DFT results

r²SCAN+rVV10 run on Cs6SeI4 in R-3c finished: mean atomic volume = 52.5 Å3/atom
r²SCAN+rVV10 run on Cu2InGaTe2Se2 in C2 finished: mean atomic volume = 25.6 Å3/atom
HSEsol run on Mg8Sn8Sb15As in C2 finished: mean atomic volume = 33.3 Å3/atom
r²SCAN+rVV10 run on NaTi4Te8 in R-3m finished: mean atomic volume = 29.5 Å3/atom
r²SCAN+rVV10 run on TiTe5 in P2/m finished: mean atomic volume = 31.2 Å3/atom
DFT (r2SCAN) run on ordered Hf0.5Zr0.5AuGa in P-6m2 finished: mean atomic volume = 18.3 Å3/atom
DFT (r2SCAN) run on U2Fe2Sn in P4/mbm finished: mean atomic volume = 19.1 Å3/atom; vs measured: volume = 18.34 Å³/atom (diffraction)
DFT (r2SCAN) run on LiLaW2O8 in P-1 finished: mean atomic volume = 13.3 Å3/atom
DFT (r2SCAN) run on Cu3Au4Al in I4/mmm finished: mean atomic volume = 14.8 Å3/atom
r²SCAN+rVV10 run on In2SnTe in I-42d finished: mean atomic volume = 36.0 Å3/atom
DFT (r2SCAN) run on NdSc3Hf4O14 in R-3m finished: mean atomic volume = 12.4 Å3/atom
DFT (r2SCAN) run on Ta4NiB in P4/nbm finished: mean atomic volume = 14.6 Å3/atom
r²SCANh run on CaMg(AsO4)F in C2/c finished: mean atomic volume = 12.1 Å3/atom; vs measured: volume = 12.11 Å³/atom (diffraction)
DFT (PBEsol) run on Cs3CdTe3 in C2/m finished: mean atomic volume = 43.1 Å3/atom
hybrid DFT (HSE06) run on La24MgAl7O48 in Cm finished: mean atomic volume = 15.5 Å3/atom
hybrid DFT (HSE06) run on GaGeO3 in P21/c finished: mean atomic volume = 11.9 Å3/atom
DFT (r2SCAN) run on SrPdCd2 in Cmcm finished: mean atomic volume = 24.1 Å3/atom
r²SCAN+rVV10 run on Sb8S3 in R-3m finished: mean atomic volume = 27.8 Å3/atom
DFT (PBEsol) run on MgCu4In in F-43m finished: mean atomic volume = 14.0 Å3/atom
r²SCAN+rVV10 run on Tm2GeI2 in R-3m finished: mean atomic volume = 31.1 Å3/atom
DFT (r2SCAN) run on V2Rh5Ge in Cmmm finished: mean atomic volume = 13.7 Å3/atom
hybrid DFT (HSE06) run on La3In5O12 in Ia-3d finished: mean atomic volume = 14.9 Å3/atom
hybrid DFT (HSE06) run on CaW2O6 in Imma, no spin finished: mean atomic volume = 12.9 Å3/atom
DFT (r2SCAN) run on KPt5 in P6/mmm finished: mean atomic volume = 18.6 Å3/atom
DFT (r2SCAN) run on BaGa2As2 in P21/c finished: mean atomic volume = 26.0 Å3/atom; vs measured: volume = 25.62 Å³/atom (200 K, diffraction)
DFT (r2SCAN) run on NaCu2NbS4 in Ama2 finished: mean atomic volume = 23.9 Å3/atom; vs measured: volume = 23.40 Å³/atom (150 K, diffraction)
r²SCAN+rVV10 run on fergusonite LuNbO4 in C2/c finished: mean atomic volume = 11.8 Å3/atom
DFT (r2SCAN) run on Pd8Ge in I4/mmm finished: mean atomic volume = 14.8 Å3/atom
DFT (r2SCAN) run on GdMoC2 in Pnma finished: mean atomic volume = 13.3 Å3/atom
DFT (r2SCAN) run on MgP2 in C2/c finished: mean atomic volume = 22.2 Å3/atom
DFT (r2SCAN) run on Cu2GeTeS2 in Cmc21 finished: mean atomic volume = 20.8 Å3/atom
DFT (r2SCAN) run on Ti7NbC8 in Fm-3m finished: mean atomic volume = 10.3 Å3/atom